Computed values

C<sub>2</sub>Ce<sub>4</sub>Cl<sub>5</sub> (space group #71) / r2SCAN / 58.4 nm reflectivity calculated with time-dependent DFT: 7.4 % / 30.4 nm reflectivity calculated with time-dependent DFT: 0.94 % / inverse absorption coefficient α⁻¹ at 58.4 nm from time-dependent density functional theory: 8.6 nm / inverse absorption coefficient α⁻¹ at 30.4 nm from time-dependent density functional theory: 43.3 nm
W2SeS3 (space group P3m1) / HSE06 / calculated band-gap energy: 1.4 eV
Bi<sub>2</sub>S<sub>2</sub>Se (space group #62) / r2SCAN+rVV10 / theoretical density: 7.14 g cm⁻³ / energy above the lowest-energy combination of other phases: 4 meV/atom / cohesive energy per atom: 3.23 eV atom⁻¹
sulvanite-type Cu<sub>3</sub>NbS<sub>4</sub>, bands: hse06, direction: fastest, kelvin: 300, field: 100, length: 50, deformation: 1.93 / ensemble Monte Carlo (on r2SCAN's valleys corrected by HSE06, with an input set by hand) (remark: with an input chosen by hand) / longitudinal electron mobility (∥ E, Monte Carlo): 33 cm²/Vs
Au<sub>3</sub>O<sub>19</sub>Ta<sub>7</sub> (space group #176) / r2SCAN+rVV10 / ΔE<sub>f</sub>: -2.6 eV atom⁻¹
HfNb2Mo (space group Fm-3m), (211) surface / r2SCAN / E<sub>vac</sub> − E<sub>F</sub>: 3.8 eV
Ca<sub>3</sub>Ga<sub>4</sub>O<sub>9</sub> (space group #35) / r2SCAN0, of the electrons alone, at long wavelengths / linear birefringence: 0.001 / n: 1.734
CuTe<sub>4</sub>V<sub>2</sub> (space group #6) / r2SCAN / mean interband contribution to Im ε between 800 and 2500 nm: 11.8 / average 700–1350 nm optical absorption per particle volume for a small spherical nanoparticle in water: 6.5 μm² per μm³ / average 400–700 nm optical absorption per particle volume for a small spherical nanoparticle in water: 13.0 μm² per μm³
CuMnSb<sub>2</sub> (space group #164) / r2SCAN, from the optical spectrum / Drude plasma frequency: 4.74 eV
InO (space group I4/mmm) / HSE06 / calculated direct band gap: 1.72 eV
AgLa<sub>3</sub>S<sub>7</sub>Sn (space group #173) / HSE06 / calculated band-gap energy: 3.0 eV
AlIn<sub>2</sub>N<sub>3</sub> (space group #186) / r2SCAN, of the electrons alone, at long wavelengths / linear birefringence: 0.028 / n: 2.536
ClGdMoO<sub>4</sub> (space group #12) / r2SCAN+U (remark: the magnetic order is undecided) / maximum local magnetic moment: 6.88 μ_B / magnetization: 0.00 T / lowest energy among non-FM spin configurations, referenced to FM: 0.0 meV per magnetic atom
Ca<sub>4</sub>Hf<sub>4</sub>O<sub>11</sub> (space group #6) / HSE06 / calculated direct band gap: 1.52 eV
AgLaTl<sub>2</sub> (space group #139) / r2SCAN / G-modulus: 24 GPa / modulus of elasticity: 62 GPa
TiRu3O8 (space group Immm) / r2SCAN / theoretical density: 6.28 g cm⁻³ / energy above the lowest-energy combination of other phases: 43 meV/atom / cohesive energy per atom: 5.54 eV atom⁻¹ / D(E<sub>F</sub>): 0.21 per eV per atom
SrCaAl4 (space group F-43m) / r2SCAN / net transport spin polarization along the majority-spin direction: 0.00 % / minimum plasma frequency over all directions: 5.62 eV / free-carrier plasma frequency along the direction where it is highest: 5.62 eV / ρ<sub>0λ</sub>: 12.7 10⁻¹⁶ Ω m² / ρλ along the best axis: 12.7 10⁻¹⁶ Ω m² / resistivity–mean free path product along the least favorable axis: 12.7 10⁻¹⁶ Ω m²
BaBiSn<sub>2</sub> (space group #8) / PBEsol / calculated band-gap energy: 0.0 eV
CaCu<sub>6</sub>Ge<sub>2</sub> (space group #123), wavelength: 555, thickness: 200 / PBEsol, for the best-conducting or the mean polarisation / energy of the first plasmon for the polarisation of highest conductivity or averaged over polarisations: 14.19 eV
Te<sub>5</sub>Zr (space group #63) / r2SCAN+rVV10 / mean atomic volume: 34 Å³/atom
rock-salt GaN (space group Fm-3m) / Boltzmann equation in r2SCAN / r2SCAN BTE coherent share of κ<sub>lat</sub> at 300 K: 5.35 % / lattice thermal conductivity anisotropy ratio κ<sub>max</sub>/κ<sub>min</sub> at 300 K (BTE, r2SCAN): 1.00 / r2SCAN BTE phonon thermal conductivity κ<sub>ph</sub> in the direction of poorest heat conduction at 300 K: 10.82 W m-1 K-1 / mean relative spectral width of the phonon modes at 300 K from Boltzmann transport theory at the r²SCAN level: 5.94 % / orientation-averaged phonon thermal conductivity at 300 K from r²SCAN Boltzmann transport calculations: 10.82 W m-1 K-1 / direction-averaged κ<sub>L</sub> (r2SCAN, 300 K, 20 nm grains): 5.48 W m-1 K-1 [experiment: GaN (wurtzite, P63mc): thermal conductivity = 200 W/(m K)]
olivine-type Al<sub>2</sub>BeO<sub>4</sub> / r2SCAN+rVV10 / bulk modulus K: 239 GPa [experiment: bulk modulus = 240 GPa (single crystal, aggregate average of measured single-crystal elastic constants)]
O<sub>7</sub>PbTi<sub>3</sub> (space group #11) / r2SCANh (remark: without LO-TO splitting) / highest optical phonon frequency at Γ: 842 cm-1
N<sub>2</sub>O<sub>3</sub>Ti<sub>3</sub> (space group #63) / r2SCAN / ε<sub>inf</sub>: 7.72 / lowest optical phonon frequency at Γ: 128 cm-1 / highest zone-centre phonon wavenumber with the longitudinal-optical (LO) correction: 839 cm-1 / mean wavenumber of the polar vibrational modes: 255 cm-1
As<sub>4</sub>CdIn<sub>2</sub>Sn (space group #121) / HSE06+D3 / ΔE<sub>f</sub>: -0.2 eV atom⁻¹
Hg2BeTe3 (space group Cc) / perturbation theory (r2SCAN) / optical dielectric constant (AMSET input): 10.8
Zr5Al3N (space group P63/mcm) / r2SCAN / theoretical density: 5.53 g cm⁻³ / energy above the lowest-energy combination of other phases: 52 meV/atom / cohesive energy per atom: 5.69 eV atom⁻¹ / D(E<sub>F</sub>): 0.62 per eV per atom
CoSe<sub>6</sub>Ti<sub>3</sub> (space group #148) / r2SCAN / ΔE<sub>f</sub>: -1.2 eV atom⁻¹
B<sub>2</sub>CoO<sub>6</sub>Sn (space group #148) / Boltzmann equation in r2SCAN+U / wave-like tunneling fraction of the lattice thermal conductivity at 300 K from the Boltzmann transport equation with r2SCAN+U: 1.51 % / mean fractional phonon linewidth ⟨Γ/ω⟩ at T = 300 K from r²SCAN+U: 0.9 %
CaNiSn<sub>2</sub> (space group #63) / r2SCAN / ΔE<sub>f</sub>: -0.5 eV atom⁻¹
MgRu<sub>4</sub>Si<sub>3</sub> (space group #123) / r2SCAN / magnetic moment per atom: 0.0 μB per atom
Sr3SbBO3 (space group P63/mmc) / r2SCAN+rVV10 / G-modulus: 40 GPa / modulus of elasticity: 98 GPa